orthorhombic BeSiN2: theory against experiment

Density. Calculations give 3.236 g/cm³ with GGA-PBEsol, 3.26 g/cm³ with SCAN, 3.25 g/cm³ with r²SCAN+rVV10, 3.186 g/cm³ with GGA-PBE, 3.34 g/cm³ with HSE06+D3, 3.26 g/cm³ with HSE, 3.21 g/cm³ with optB86b-vdW, 3.19 g/cm³ with BEEF-vdW, 3.24 g/cm³ with r²SCAN, 3.232 g/cm³ with derived from the RPA on the volume (on r²SCAN's orbitals) and 3.26 g/cm³ with r²SCANh. Measurements give 3.24 g/cm³ (298 K, X-ray).

Volume. Calculations give 8.28 Å³/atom with PBE0, 8.34 Å³/atom with r²SCAN, 8.43 Å³/atom with r²SCAN, at 300 K with vibrations, 8.311 Å³/atom with PET-MAD-S 1.6 (machine-learned potential), 8.37 Å³/atom with AFQMC on the volume (with the RPA's size correction and r²SCAN's curve), 8.3 Å³/atom with SCAN, 8.19 Å³/atom with HSEsol, 8.14 Å³/atom with LDA, 8.73 Å³/atom with vdW-DF2, 8.34 Å³/atom with GGA-PBEsol, 8.4 Å³/atom with vdW-DF3-opt2, 8.48 Å³/atom with GGA-PBE, 8.28 Å³/atom with HSE and 8.31 Å³/atom with r²SCAN+rVV10. In the lab it is 8.36 Å³/atom (diffraction).